DFT (PBEsol) gives titania(B) a volume of 11.8 Å³/atom. Experiment gives TiO2 (P42/mnm) a volume of 10.38 Å³/atom (diffraction).